{"formula": "Sr8Cu3In4N5", "sg": "#71", "xc": "DFT-r2SCAN", "calculated electronic band gap [eV]": 0.00}
{"formula": "Zr0.625Mn0.375O2", "sg": "P21/c", "case": "random alloy", "xc": "DFT-HSE06", "calculated electronic band gap [eV]": 2.67}
{"formula": "Pb0.491Ca0.509S", "sg": "#225", "case": "random-alloy phase", "xc": "DFT-HSE06", "calculated electronic band gap [eV]": 2.38}
{"formula": "LaY0.5In0.5O3", "sg": "#62", "case": "random-alloy phase", "xc": "DFT-HSE06", "calculated electronic band gap [eV]": 5.25}
{"formula": "TaVO5", "sg": "#15", "case": "random-alloy phase", "xc": "DFT-HSE06", "calculated electronic band gap [eV]": 3.05}
{"formula": "hexagonal Fe3Ge", "xc": "DFT-r2SCAN", "calculated electronic band gap [eV]": 0.00}
{"formula": "GdV0.5Ga0.5O3", "sg": "#62", "case": "random-alloy phase", "xc": "DFT-HSE06", "calculated electronic band gap [eV]": 2.72}
{"formula": "Ni2.667Zn0.333V2O8", "sg": "#64", "case": "random-alloy phase", "xc": "DFT-HSE06", "calculated electronic band gap [eV]": 3.93}
{"formula": "ZnTi0.75Ge0.25O3", "sg": "#148", "case": "random-alloy phase", "xc": "DFT-HSE06", "calculated electronic band gap [eV]": 4.77}
{"formula": "Ba2LaRu0.5Bi0.5O6", "sg": "P-1", "case": "random alloy", "xc": "DFT-HSE06", "calculated electronic band gap [eV]": 2.75}
{"formula": "BiMoO4", "sg": "#63", "xc": "r²SCAN+U", "calculated electronic band gap [eV]": 0.00}
{"formula": "ZnSn0.125Si0.875P2", "sg": "#122", "case": "random-alloy phase", "xc": "DFT-HSE06", "calculated electronic band gap [eV]": 1.95}
{"formula": "YCuOSe", "sg": "P4/nmm", "observed": "optical gap = 2.58 eV (tetragonal, powder, direct, diffuse reflection)", "xc": "DFT-r2SCAN", "calculated electronic band gap [eV]": 1.77}
{"formula": "V2SiO4", "sg": "#62", "xc": "r²SCAN+U", "calculated electronic band gap [eV]": 2.14}
{"formula": "tetragonal YOF", "sg": "P4/nmm", "observed": "YOF (R-3m): band gap = 7.2 eV (powder)", "xc": "DFT-r2SCAN", "calculated electronic band gap [eV]": 5.59}
{"formula": "H2TeO4", "sg": "#14", "xc": "r²SCAN+rVV10", "calculated electronic band gap [eV]": 2.65}
{"formula": "CdSTe (90% Te)", "sg": "#186", "case": "random-alloy phase", "xc": "DFT-HSE06", "calculated electronic band gap [eV]": 1.56}
{"formula": "AlNb0.1Ta0.9O4", "sg": "#12", "case": "random-alloy phase", "xc": "DFT-HSE06", "calculated electronic band gap [eV]": 5.46}
{"formula": "Ni0.25Mn0.75O", "sg": "#225", "case": "random-alloy phase", "xc": "DFT-HSE06", "calculated electronic band gap [eV]": 2.94}
{"formula": "AgIn0.65Ga0.35Te2", "sg": "#122", "case": "random-alloy phase", "xc": "DFT-HSE06", "calculated electronic band gap [eV]": 1.06}
{"formula": "Sr2V0.5Cr0.5O4", "sg": "#139", "case": "random-alloy phase", "xc": "DFT-HSE06", "calculated electronic band gap [eV]": 1.55}
{"formula": "GaAlSb (11.1% Ga)", "sg": "#216", "case": "random-alloy phase", "xc": "DFT-HSE06", "calculated electronic band gap [eV]": 1.72}
{"formula": "Ga0.75Fe0.25P", "sg": "#216", "case": "random-alloy phase", "xc": "DFT-HSE06", "calculated electronic band gap [eV]": 1.06}
{"formula": "InAlSb (48.9% In)", "sg": "#216", "case": "random-alloy phase", "xc": "DFT-HSE06", "calculated electronic band gap [eV]": 1.31}